Computed values

We ran RPBE on ilmenite NiTiO₃ (remark: of the electrons alone, at long wavelengths) and found that its index of refraction is 2.79 and its refractive index anisotropy (Δn) is 0.155.

When Na3AlF6 [P21/c] is calculated with r2SCAN meta-GGA, the a is 5.371 angstrom, the unit-cell parameter b is 5.604 angstrom and the lattice parameter c is 9.383 angstrom. Measurements on it find a = 5.392, b = 5.601, c = 7.756 Å (monoclinic alpha phase, powder, 5 K, P21/n setting, neutron diffraction, on the paper's own axes).

When LiZnN [F4̄3m, No. 216] (geometry: r2SCAN) is calculated with r²SCAN with spin-orbit coupling, the calculated minimum direct band gap is 1.04 eV. When it is measured, the band gap is 1.98 eV (photoacoustic spectroscopy).

We ran AM05 on L12 Fe3Pt [Pm-3m] and found that its a is 3.623 angstrom. In experiments on Fe3Pt (Pm-3m), a = 3.727 Å (Cu3Au type (L1_2)).

When PbFeO(BO₃) [Pnma, No. 62] is calculated with RPBE, the elastic constant C33 is 75.1 GPa, the elastic constant C44 is 46.2 GPa and the elastic constant C66 is 31.9 GPa.

When FeSi-type PtAl is calculated with RPBE, the a is 4.944 angstrom. In the lab, it shows a = 4.864 Å (FeSi type (B20)).

When KAg₂SbS₄ [I4̄2m, No. 121] is calculated with r²SCAN+rVV10, the calculated bandgap is 0.6 eV.

When chalcopyrite CuGaSe₂ is calculated with LAK, the formation enthalpy is -0.6 eV atom⁻¹. In the lab, it shows a formation enthalpy of -316.6 kJ/mol.

We ran HSE06 hybrid DFT on C14 ScMn₂ and found that its average volume per atom is 19 Å³/atom.

When monoclinic MoO2 [P21/c] is calculated with optB86b-vdW, the average volume per atom is 11 Å³/atom. In the lab, it shows a volume of 10.83 Å³/atom (diffraction).

We ran PBEsol+U, on the crystal relaxed again in that, with a U of 3.5 eV on Fe on magnetite (Fe₃O₄) (remark: the highest polar mode's) and found that its TO phonon frequency at Γ is 647 1/cm.

When CoPS₃ [C2/m, No. 12] is calculated with rVV10, the formation enthalpy is -0.3 eV atom⁻¹.

We ran PBE+D3 on HoRh [Pm-3m] (remark: 4f moments left out) and found that its Rh spin moment is 0.00 μB.

We ran r²SCAN+D3 on cubic Laves phase LaAl2 [Fd-3m] and found that its elastic constant C33 is 152 GPa, its elastic constant C44 is 44.6 GPa and its elastic constant C66 is 44.6 GPa.

When cubic CaTiO₃ is calculated with HSE06 hybrid DFT, the a is 3.841 angstrom. Experimentally, CaTiO3 (Pm-3m) has a = 3.897 Å (cubic perovskite, high-temperature phase, above about 1400 C).

When Mn₄Nb₂O₉ [P3̄c1, No. 165] is calculated with PBE0, the calculated minimum direct band gap is 4.40 eV.